We ran r²SCAN+rVV10 on Cs$_2$SiCl$_6$ in Fm$\bar{3}$m and found that its theoretical VBM–CBM gap is 3.7 eV.

We ran DD-r²SCANH with spin-orbit coupling on Sc$_2$ZrWO$_8$ in I$\bar{4}$ and found that its theoretical VBM–CBM gap is 4.8 eV.

We ran HSE06 on B4COCl6 in Pnma and found that its theoretical VBM–CBM gap is 4.8 eV.

When Sr2PtB10 in Pbam is calculated with HSE06, the theoretical VBM–CBM gap is 0.0 eV.

When ordered CdTe$_{0.25}$Se$_{0.5}$S$_{0.25}$ in I$\bar{4}$2m is calculated with HSE06, the theoretical VBM–CBM gap is 1.6 eV.

We ran HSE06 on anti-Ruddlesden-Popper Ba$_4$Sb$_2$O and found that its theoretical VBM–CBM gap is 1.2 eV.

When Co$_3$Se$_4$ in C2/m is calculated with rev-vdW-DF2, the theoretical VBM–CBM gap is 0.0 eV.

When ZnSb$_2$O$_5$ in Pbca is calculated with r2SCAN, the theoretical VBM–CBM gap is 1.8 eV.

We ran HSE06 on BiInS$_2$ in P2$_1$/m and found that its theoretical VBM–CBM gap is 0.2 eV.

We ran HSE06 on O'3-NaNiO2 in C2/m and found that its theoretical VBM–CBM gap is 2.4 eV.

We ran r²SCAN+U on Hg$_2$Mo$_2$O$_7$ in P2/c and found that its theoretical VBM–CBM gap is 2.5 eV.

When SrAl$_2$Sb$_2$O$_7$ in R32 is calculated with HSE06, the theoretical VBM–CBM gap is 4.4 eV.

We ran HSE06 on Cs$_2$O in R$\bar{3}$m and found that its theoretical VBM–CBM gap is 1.5 eV. In the lab, it shows a band gap of 2.0 eV.

When AlH$_3$ in R$\bar{3}$c is calculated with r2SCAN, the theoretical VBM–CBM gap is 3.0 eV. Measurements on AlH3 (R-3c) find an optical gap of 3.72 eV (powder, UV-vis diffuse reflectance absorption edge).

When Th$_2$Ni$_2$Pd in P4/mbm is calculated with r2SCAN, the theoretical VBM–CBM gap is 0.0 eV.

We ran HSE06 on herzenbergite (SnS) and found that its theoretical VBM–CBM gap is 1.2 eV. When it is measured, the band gap is 1.08 eV (orthorhombic).